| crystal | symmetry | method | remark | result | lab value |
|---|---|---|---|---|---|
| (C6H10O4N2)Cl2 | P-1 | r2SCAN+rVV10 | - | hole effective mass along a direction 31° from [101] 7.0 m_e; hole effective mass along a direction 3° from [10−1] 11 m_e; hole effective mass at 3° from the normal to the ac plane 44 m_e | - |
| RbAcSnS4 | P21/m | r2SCAN+rVV10 | - | effective hole mass parallel to b 0.27 m_e; hole effective mass along the a axis 3.9 m_e; mh* (⊥ ab plane) 19 m_e | - |
| Sc3P2 | Pnma | r²SCAN | - | unscreened plasma frequency 2.00 eV; rms band velocity at the Fermi level 2.01 ×10⁵ m/s; electrical resistivity times electron MFP 26.6 ×10⁻¹⁶ Ω m²; lowest free-carrier plasma energy 1.60 eV; largest principal plasma frequency 2.39 eV; ρλ product along the best axis 18.4 ×10⁻¹⁶ Ω m² | - |
| ZnSc2O4 spinel | - | HSE | - | computed minimum direct band gap 4.88 eV; bandgap calculated with spin–orbit coupling (SOC) 4.88 eV | - |
| RuGa2 | Fddd | r2SCAN + SOC | - | spin-orbit-induced spin splitting in the valence band 0.00 meV; valence-band spin-splitting coefficient α 0.00 eV Å; magnitude of the conduction-band spin splitting 0.00 meV; spin-splitting parameter α of the conduction band 0.00 eV Å | - |
| Y2Ir4ZnSi3 | P-4m2 | r²SCAN | - | occupation n_4d per Y atom 2.1; mean energy of the filled yttrium 4d states measured from the Fermi level -3.07 eV; occupation n_5d per Ir atom 8.2; mean energy of the filled iridium 5d states measured from the Fermi level -3.34 eV; occupation n_3d per Zn atom 9.9; mean energy of the filled zinc 3d states measured from the Fermi level -7.59 eV | - |
| RhPtB | Fdd2 | r²SCAN | - | distance between the nearest rhodium and boron atoms 2.11 Å; distance between the nearest platinum and boron atoms 2.23 Å | - |
| HfZrRhIr | F-43m | r²SCAN | - | DOS at EF with SOC 0.85 per eV per atom; cohesive energy with SOC 6.71 eV atom⁻¹ | - |
| BaNi(CO3)2 | R-3m | HSE | - | computed minimum direct band gap 5.06 eV | - |
| Fe6AlGe | P4/mmm | r²SCAN | - | site-projected magnetic moment of Al -0.12 Bohr magnetons; site-projected magnetic moment of Ge -0.08 Bohr magnetons | - |
| RbZn2(BO3)Br2 | R32 | r²SCAN | - | elastic tensor component C11 87.4 GPa; elastic tensor component C12 36.1 GPa; elastic tensor component C13 21.1 GPa; elastic tensor component C33 32.5 GPa; elastic tensor component C44 6.3 GPa; elastic tensor component C14 3.5 GPa | - |
| FePt12In3 | P4/mmm | r²SCAN | - | net magnetization 0.33 μ_B/atom | - |
| Y2Au4GaAl3 | P-4m2 | r²SCAN | - | wavelength of the reflectance dip 400 nm; R at the reflectance dip 42 % | - |
| Y2PdSn2 | C2/m | r²SCAN | - | occupation n_4d per Y atom 2.0; mean energy of the filled yttrium 4d states measured from the Fermi level -2.08 eV; occupation n_4d per Pd atom 9.3; mean energy of the filled palladium 4d states measured from the Fermi level -3.40 eV; occupation n_5s per Sn atom 1.3; mean energy of the filled tin 5s states measured from the Fermi level -7.84 eV | - |
| Nb2Fe3Ni | P63/mmc | r²SCAN | - | mean Bader charge on niobium atoms 0.87 e; mean Bader charge on iron atoms -0.33 e; mean Bader charge on nickel atoms -0.75 e | - |
| Co2CrV3(PO4)6 | P1 | r2SCAN+U | - | occupation n_3d per Co atom 7.1; occupied Co 3d band centre relative to the VBM -4.16 eV; occupation n_3d per Cr atom 4.0; occupied Cr 3d band centre relative to the VBM -3.28 eV; occupation n_3d per V atom 3.0; occupied V 3d band centre relative to the VBM -3.88 eV | - |
| La2Mo2O7 | Pnnm | r2SCAN+U | - | shear modulus 67.5 GPa; Young's modulus 174 GPa; Poisson ratio 0.29; D_calc 6.56 g/cm^3; bulk modulus 129 GPa; universal elastic anisotropy index 0.90 | - |
| Pd3Cu3B | Fd-3m | r²SCAN | metallic, and in good metals electrons carry most of the heat | B/G 3.20; longitudinal acoustic velocity 5.12 km/s; speed of sound (transverse waves) 2.41 km/s; average sound speed v_avg 2.71 km/s; Debye temperature 349 K; minimum lattice thermal conductivity 1.0 W m-1 K-1 | - |
| Sr2RhGe2 | C2/m | r²SCAN | - | resistivity–mean free path product along the worst axis 70.9 ×10⁻¹⁶ Ω m² | - |
| Y2CoIrGa | Imm2 | r²SCAN | - | average Bader volume of Y 15.6 Å³; average Bader volume of Co 18.5 Å³; average Bader volume of Ir 27.3 Å³; average Bader volume of Ga 19.9 Å³ | - |
| Ca2MnO3(PO4) | Cm | r2SCAN+U | - | ΔHf -2.62 eV atom⁻¹ | - |
| BiNiIO6 | P-31c | r²SCAN | - | in-plane (ab) hole effective mass 1.7 m_e; effective hole mass along the crystallographic c axis 1.8 m_e | - |
| Nb2Se3 | P21/m | HSE | - | computed band gap 0.00 eV | band gap 0 eV (a metal, no gap) |
| Ir2ZrAl | I4/mmm | r²SCAN | - | elastic tensor component C11 318 GPa; elastic tensor component C12 194 GPa; elastic tensor component C13 163 GPa; elastic tensor component C33 369 GPa; elastic tensor component C44 106 GPa; elastic tensor component C66 165 GPa | - |